Benchmark for K2Fe2O(BO3)2 (P321)

### Volume
| source | value | notes |
|---|---|---|
| r2SCAN+U | 14.66 Å³/atom | calculated |
| r2SCAN meta-GGA | 14.58 Å³/atom | calculated |
| r2SCAN+U+rVV10 | 14.36 Å³/atom | calculated |
| experiment | 14.46 Å³/atom | 93 K, diffraction |